According to revTPSS, Ta2CSi (R-3m) has a computed VBM–CBM gap of 0.00 eV.
At the PBE level, zinc monosulfide (P63/mmc, hexagonal) shows a D_calc of 4.809 g/cm^3, an average nearest-neighbor distance of 2.562 Å, a cell parameter a of 3.625 Å, a lattice parameter c of 5.914 Å and a minimum nearest-neighbour distance for Zn of 2.562 Å. Measurements on ZnS (wurtzite, P63mc) find a density of 4.087 g/cm³ (298 K, artificial, 0.15% Fe total impurity).
At the GFN1-xTB (tight binding) level, titanium(IV) oxide (P3221, trigonal) (remark: doubtful) shows a hole conductivity effective mass (directional harmonic mean) of 2.647 m_0. When TiO2 (anatase, I41/amd) is measured, the hole mass is 0.8 m_e (298 K).
According to MACE-MPA-0 (machine-learned potential), ZnPd2Lu4Mg (R-3m, rhombohedral) (+2.4% biaxial strain in the (0001) plane) has an atomic volume of 22.4 Å³/atom.
According to r2SCAN, AlGa3In4N8 (P3m1, trigonal) has an atomic volume of 13.4 Å³/atom.
At the PBEsol level, Sc2LaAlO6 (R3) (on the lattice of Sc2InAlO6) shows an average nearest-neighbor distance of 1.972 Å and a mean bond length between the La site and its 6 nearest neighbours of 2.477 Å.
According to RPBE+D3, CuInOTe (Pmm2, orthorhombic) (at 2 GPa) has a mean density of states in a window of roughly ±0.2 eV centred on E_F of 0.302 states/eV per atom and a ⟨v_F⟩ of 4.004 10⁵ m/s.
According to HSE06@PBE, NbLiS3 (R-3, rhombohedral) (-1.5% uniaxial strain along [1-100]) has a computed minimum direct band gap of 2.077 eV.
According to MACE-MPA-0 (machine-learned potential), Ca2Br3Cl (Pm) (+2.4% uniaxial strain along [001]) has an atomic volume of 33.0 Å³/atom.
At the WC level, CoIrSi2 (P21) (remark: doubtful: it includes the strain energy of another functional's geometry) shows a ΔE_f of -0.61 eV/atom.
According to PBEsol, Cu3InO2 (Cmme, orthorhombic) has a mean density of states in a window of roughly ±0.4 eV centred on E_F of 0.267 states/eV per atom.
According to HSE06, a 2D sheet of ordered W0.5Mo0.5S2 (remark: doubtful: the step to a band edge, which was taken from another method's bands, may not hold here) has an ionization potential of 6.08 eV.
According to PBEsol, SnCSi2Se8 (P3m1, trigonal) has a ΔE_f of 0.39 eV/atom.
At the PET-OMat-S (machine-learned potential) level, SnBaO2 (P4mm, tetragonal) shows a shear modulus (VRH average) of 27.85 GPa, a Hill-averaged Young's modulus of 69.30 GPa, a stiffness matrix element C11 of 88.96 GPa, a stiffness matrix element C12 of 63.79 GPa, a stiffness matrix element C13 of 22.23 GPa and a stiffness matrix element C33 of 50.52 GPa.
At the r2SCAN level, MnCdSeTe (Cm, monoclinic) (+0.75% uniaxial strain along [100]) shows a largest on-site spin moment of 4.170 μ_B.
At the GW (G0W0 from PBE) level, hawleyite (cadmium monosulfide) (+1.5% biaxial strain in the (111) plane) shows a computed VBM–CBM gap of 1.81 eV. In the lab, unstrained CdS (cubic, F-43m) shows a band gap of 2.5 eV (direct).
According to PBEsol, MoTaV2Si4 (Pmm2, orthorhombic) has a ΔE_f of -0.35 eV/atom.
At the LAK level, RhIr3Mn4Si4 (Pm, monoclinic) shows a net magnetization of 1.29 Bohr magnetons per atom.
At the PW91 level, SrBa2O3 (P-3m1, trigonal) shows a ΔE_f of -2.59 eV/atom.
At the LDA level, LaAl2Ge2 (P-3m1) shows a mean density of states in a window of roughly ±0.2 eV centred on E_F of 0.369 states/eV per atom.
At the PBE level, rutile iron difluoride (P42/mnm, tetragonal) (+2% biaxial strain in the (001) plane, other dimensions held) (remark: doubtful: it relaxed to a cell whose proportions differ from the given one's by over 8%) shows a computed minimum direct band gap of 0.358 eV.
According to PBEsol, InAlGe (P63/mmc) has a ΔE_f of 0.17 eV/atom.
At the PBE level, scandium orthoaluminate (Cm, monoclinic) shows an atomic volume of 11.4 Å³/atom. When ScAlO3 (Pnma) is measured, the volume is 9.30 Å³/atom (283 K, diffraction).
According to PBEsol, ordered Si0.5Ge0.5 (P3m1, trigonal) (+2% biaxial strain in the (0001) plane) has an out-of-plane strain ε_⊥ for the (0001) orientation of -0.706 %.
At the PET-OMat-S (machine-learned potential) level, Sn2PbBaSe6 (P4/mmm, tetragonal) shows an atomic volume of 30.2 Å³/atom.
According to PBEsol, ordered Ga0.75Al0.25Sb (Cm, monoclinic) has a mean bond length between the Sb site and its 4 nearest neighbours of 2.651 Å.
According to r2SCAN, SnHfW2S8 (C2/m, monoclinic) has a mean density of states in a window of roughly ±0.4 eV centred on E_F of 0.377 states/eV per atom.
According to PET-OMat-S (machine-learned potential), ZnSn2S2Se (Imm2, orthorhombic) has a ΔE_f of -0.36 eV/atom.
At the PBE level, FeNiB2 (Pmc21) (+1.5% shear strain between [001] and [010]) (remark: doubtful) shows a mean density of states in a window of roughly ±0.2 eV centred on E_F of 0.215 states/eV per atom.
At the PBE level, a 2D sheet of moly disulfide (-0.8% uniaxial strain in its plane, at right angles to a shortest lattice vector) (remark: without LO-TO splitting) shows a highest optical phonon frequency at Γ of 460 1/cm.
At the vdW-DF2 level, VCrN2 (P63/mmc) (remark: doubtful) shows a computed VBM–CBM gap of 0.00 eV.
At the PW91 level, B2 PtHf shows a mean density of states in a window of roughly ±0.2 eV centred on E_F of 0.803 states/eV per atom and a ⟨v_F⟩ of 6.268 10⁵ m/s.